First-principles data

compound	expt.	method	remark	highest Γ-point phonon frequency [cm⁻¹]
w-BN	BN (hexagonal, AA' stacking, P63/mmc): highest zone-centre phonon = 1366 cm⁻¹ (Raman spectroscopy)	non-SCC DFTB (tight binding)	without LO-TO splitting	962